Calculated properties

crystal; symmetry; case; method; result; experimental value
CuAu-type LiBi; -; -; PBE+D3; calculated energy band gap 0.0 eV; band gap 0 eV (a metal, no gap)
alpha-MgH2; #136; at a pressure of 16 GPa; PBE+D4; volume per atom 8 A^3/atom; MgH2 (P42/mnm) at ambient pressure: volume 10.27 Å³/atom (diffraction)
monoclinic ordered MoS0.25Se1.75; #8; at a pressure of 1 GPa; r2SCAN+rVV10; volume per atom 20 A^3/atom; -
monoclinic Ga5AlN6; #8; -; PBE+D3; formation enthalpy -0.8 eV atom⁻¹; -